PET-OMat-S (machine-learned potential) run on tetragonal CuPtCo2 in No. 99 finished: shear modulus (Hill average) = 82.13 GPa, Young's modulus (Hill average) = 214.6 GPa, elastic constant C11 = 319.6 GPa, elastic constant C12 = 102.5 GPa, elastic constant C13 = 152.9 GPa, elastic constant C33 = 218.7 GPa
SevenNet-0 (machine-learned potential) run on AgAu2In in Cmc21 (remark: doubtful: it relaxed to a cell whose proportions differ from the given one's by over 8%) finished: shear modulus (Hill average) = 6.56 GPa, Young's modulus (Hill average) = 19.15 GPa, Poisson's ratio (Hill average) = 0.459, longitudinal speed of sound in a polycrystal = 2.588 km/s, transverse speed of sound in a polycrystal = 0.711 km/s, elastic Debye temperature = 89.38 K
LDA run on trigonal HgCd2Te3 in No. 156 finished: shear modulus (Hill average) = 14.52 GPa, Young's modulus (Hill average) = 39.35 GPa, elastic constant C11 = 68.93 GPa, elastic constant C12 = 35.99 GPa, elastic constant C13 = 31.51 GPa, elastic constant C33 = 72.23 GPa
PET-OMat-S (machine-learned potential) run on zinc blende Si0.5Ge0.5 finished: shear modulus (Hill average) = 53.24 GPa, Young's modulus (Hill average) = 128.3 GPa, elastic constant C11 = 125.0 GPa, elastic constant C12 = 46.09 GPa, elastic constant C44 = 65.08 GPa, Poisson's ratio (Hill average) = 0.205
SevenNet-l3i5 (machine-learned potential) run on trigonal Ni3Fe2Ge in No. 164 finished: shear modulus (Hill average) = 30.42 GPa, Young's modulus (Hill average) = 85.81 GPa, elastic constant C11 = 264.1 GPa, elastic constant C12 = 148.0 GPa, elastic constant C13 = 80.92 GPa, elastic constant C33 = 291.6 GPa
r2SCAN run on tetragonal lithium perrhenate in No. 110 finished: shear modulus (Hill average) = 11.37 GPa, Young's modulus (Hill average) = 30.27 GPa, elastic constant C11 = 42.96 GPa, elastic constant C12 = 17.08 GPa, elastic constant C13 = 27.27 GPa
PET-OMat-S (machine-learned potential) run on monoclinic RuCo4Cu3 in No. 8 finished: shear modulus (Hill average) = 70.37 GPa, Young's modulus (Hill average) = 185.5 GPa, Poisson's ratio (Hill average) = 0.318, longitudinal speed of sound in a polycrystal = 5.301 km/s, transverse speed of sound in a polycrystal = 2.739 km/s, elastic Debye temperature = 402.5 K
PET-OMAD-S (machine-learned potential) run on rhombohedral Al2In2ScAs5 in No. 160 finished: shear modulus (Hill average) = 11.32 GPa, Young's modulus (Hill average) = 31.94 GPa, elastic constant C11 = 92.01 GPa, elastic constant C12 = 44.74 GPa, elastic constant C13 = 39.01 GPa, elastic constant C33 = 107.5 GPa
PET-MAD-S 1.6 (machine-learned potential) run on cubic InWBa2O6 in No. 225, on the lattice of Ba2WAlO6 finished: shear modulus (Hill average) = 123.8 GPa, Young's modulus (Hill average) = 322.3 GPa, elastic constant C11 = 490.4 GPa, elastic constant C12 = 161.9 GPa, elastic constant C44 = 102.3 GPa, Poisson's ratio (Hill average) = 0.302
Stillinger-Weber (force field) run on HgTe in P6422 finished: shear modulus (Hill average) = 6.65 GPa, Young's modulus (Hill average) = 19.14 GPa, elastic constant C11 = 57.46 GPa, elastic constant C12 = 42.05 GPa, elastic constant C13 = 56.03 GPa, elastic constant C33 = 91.27 GPa; vs measured: HgTe (F-43m): shear modulus = 14.7 GPa, Young's modulus = 39.4 GPa (290 K, Hill average from single-crystal stiffnesses)
MACE-MPA-0 (machine-learned potential) run on tetragonal BiScIn in No. 129 finished: shear modulus (Hill average) = 16.29 GPa, Young's modulus (Hill average) = 42.64 GPa, elastic constant C11 = 43.13 GPa, elastic constant C12 = 25.58 GPa, elastic constant C13 = 31.31 GPa, elastic constant C33 = 99.48 GPa
HSE06 run on trigonal GaBiSO6 in No. 149 finished: shear modulus (Hill average) = 77.34 GPa, Young's modulus (Hill average) = 201.9 GPa, elastic constant C11 = 324.2 GPa, elastic constant C12 = 157.5 GPa, elastic constant C13 = 97.92 GPa, elastic constant C33 = 237.7 GPa
PET-OMat-S (machine-learned potential) run on tetragonal NbHfN in No. 129 finished: shear modulus (Hill average) = 99.74 GPa, Young's modulus (Hill average) = 258.3 GPa, elastic constant C11 = 327.1 GPa, elastic constant C12 = 137.9 GPa, elastic constant C13 = 148.8 GPa, elastic constant C33 = 365.9 GPa
MACE-MPA-0 (machine-learned potential) run on tetragonal GaCo4Mn3 in No. 141 finished: shear modulus (Hill average) = 99.12 GPa, Young's modulus (Hill average) = 250.3 GPa, highest zone-centre vibration of the computed cell = 285.6 cm⁻¹, energy relative to the P4/mmm order = 2.359 meV/atom, Poisson's ratio (Hill average) = 0.263, longitudinal speed of sound in a polycrystal = 6.127 km/s
rVV10 run on monoclinic C7H4Br2O in No. 4 finished: shear modulus (Hill average) = 4.56 GPa, Young's modulus (Hill average) = 12.45 GPa, Poisson's ratio (Hill average) = 0.366
PET-MAD-S 1.6+D3(BJ) (machine-learned potential) run on orthorhombic MgRb2IBr3 in No. 71 finished: shear modulus (Hill average) = 8.49 GPa, Young's modulus (Hill average) = 22.01 GPa, Poisson's ratio (Hill average) = 0.296, longitudinal speed of sound in a polycrystal = 2.842 km/s, transverse speed of sound in a polycrystal = 1.529 km/s, elastic Debye temperature = 152.9 K
EAM (force field) run on rhombohedral Pt4Ti3Mg in No. 166 finished: shear modulus (Hill average) = 27.96 GPa, Young's modulus (Hill average) = 79.48 GPa, elastic constant C11 = 251.2 GPa, elastic constant C12 = 142.1 GPa, elastic constant C13 = 115.2 GPa, elastic constant C33 = 269.6 GPa
MACE-MPA-0 (machine-learned potential) run on Hf2RhNi3Al2 in P3m1 finished: shear modulus (Hill average) = 62.79 GPa, Young's modulus (Hill average) = 166.8 GPa, elastic constant C11 = 244.3 GPa, elastic constant C12 = 114.1 GPa, elastic constant C13 = 114.1 GPa, elastic constant C33 = 284.7 GPa
MACE-MPA-0 (machine-learned potential) run on Hf2MoCoIr2Si3 in Amm2 finished: shear modulus (Hill average) = 96.33 GPa, Young's modulus (Hill average) = 252.1 GPa, Poisson's ratio (Hill average) = 0.309, longitudinal speed of sound in a polycrystal = 5.328 km/s, transverse speed of sound in a polycrystal = 2.803 km/s, elastic Debye temperature = 380.5 K
MACE-MPA-0 (machine-learned potential) run on rhombohedral AgTmTe2 in No. 166 finished: shear modulus (Hill average) = 9.52 GPa, Young's modulus (Hill average) = 26.65 GPa, elastic constant C11 = 73.35 GPa, elastic constant C12 = 32.91 GPa, elastic constant C13 = 31.41 GPa, elastic constant C33 = 60.47 GPa
PET-OMAD-S (machine-learned potential) run on rhombohedral ZnTa2C in No. 166 finished: shear modulus (Hill average) = 99.92 GPa, Young's modulus (Hill average) = 253.4 GPa, elastic constant C11 = 339.1 GPa, elastic constant C12 = 93.98 GPa, elastic constant C13 = 124.2 GPa, elastic constant C33 = 277.0 GPa
PET-OMat-S (machine-learned potential) run on tetragonal Al4CoRu3La2 in No. 115 finished: shear modulus (Hill average) = 30.30 GPa, Young's modulus (Hill average) = 82.38 GPa, elastic constant C11 = 145.0 GPa, elastic constant C12 = 97.99 GPa, elastic constant C13 = 65.38 GPa, elastic constant C33 = 138.3 GPa
PET-OMAD-S (machine-learned potential) run on Al2TaC2 in C2/m, C2/m order finished: shear modulus (Hill average) = 74.46 GPa, Young's modulus (Hill average) = 195.4 GPa, highest zone-centre vibration of the computed cell = 709.3 cm⁻¹, energy relative to the C2/c order = 7.205 meV/atom, Poisson's ratio (Hill average) = 0.312, longitudinal speed of sound in a polycrystal = 6.100 km/s
SevenNet-0 (machine-learned potential) run on Cd5CrNi2O8 in P4/mmm finished: shear modulus (Hill average) = 42.05 GPa, Young's modulus (Hill average) = 115.0 GPa, elastic constant C11 = 234.1 GPa, elastic constant C12 = 138.1 GPa, elastic constant C13 = 117.6 GPa, elastic constant C33 = 146.7 GPa
SevenNet-0 (machine-learned potential) run on monoclinic CsCN5O2 in No. 9 finished: shear modulus (Hill average) = 3.76 GPa, Young's modulus (Hill average) = 10.16 GPa, Poisson's ratio (Hill average) = 0.352, longitudinal speed of sound in a polycrystal = 2.620 km/s, transverse speed of sound in a polycrystal = 1.252 km/s, elastic Debye temperature = 157.1 K
SevenNet-l3i5 (machine-learned potential) run on tetragonal Pd6MnTa in No. 123, at 10 GPa finished: shear modulus (Hill average) = 79.36 GPa, Young's modulus (Hill average) = 211.2 GPa, elastic constant C11 = 282.9 GPa, elastic constant C12 = 164.1 GPa, elastic constant C13 = 171.0 GPa, elastic constant C33 = 295.3 GPa
MEAM (force field) run on hcp iron in No. 194 finished: shear modulus (Hill average) = 46.79 GPa, Young's modulus (Hill average) = 128.8 GPa, elastic constant C11 = 234.6 GPa, elastic constant C12 = 157.8 GPa, elastic constant C13 = 124.6 GPa, elastic constant C33 = 281.8 GPa; vs measured: Fe (bcc, Im-3m): Young's modulus = 200 GPa (average); Fe (α, Im-3m): shear modulus = 82 GPa (293 K)
PET-OMAD-S (machine-learned potential) run on trigonal SnMg2Rh2 in No. 164 finished: shear modulus (Hill average) = 40.16 GPa, Young's modulus (Hill average) = 106.2 GPa, elastic constant C11 = 176.1 GPa, elastic constant C12 = 94.77 GPa, elastic constant C13 = 57.08 GPa, elastic constant C33 = 142.3 GPa
r2SCAN run on trigonal Ag2MgBaP2O8 in No. 147 finished: shear modulus (Hill average) = 45.90 GPa, Young's modulus (Hill average) = 119.5 GPa, elastic constant C11 = 190.7 GPa, elastic constant C12 = 90.08 GPa, elastic constant C13 = 61.36 GPa
PET-OMat-S+D3(BJ) (machine-learned potential) run on trigonal Zr2Sn3SSe9 in No. 156 finished: shear modulus (Hill average) = 22.02 GPa, Young's modulus (Hill average) = 55.35 GPa, elastic constant C11 = 109.0 GPa, elastic constant C12 = 32.49 GPa, elastic constant C13 = 12.64 GPa, elastic constant C33 = 45.69 GPa
PET-OMat-S (machine-learned potential) run on orthorhombic Mg2TeO5 in No. 63 finished: shear modulus (Hill average) = 62.30 GPa, Young's modulus (Hill average) = 158.9 GPa, Poisson's ratio (Hill average) = 0.275, longitudinal speed of sound in a polycrystal = 6.913 km/s, transverse speed of sound in a polycrystal = 3.849 km/s, elastic Debye temperature = 547.7 K
SevenNet-l3i5 (machine-learned potential) run on PtCo2PdNi4 in P-4m2 finished: shear modulus (Hill average) = 78.43 GPa, Young's modulus (Hill average) = 208.7 GPa, elastic constant C11 = 268.5 GPa, elastic constant C12 = 187.4 GPa, elastic constant C13 = 165.1 GPa, elastic constant C33 = 277.9 GPa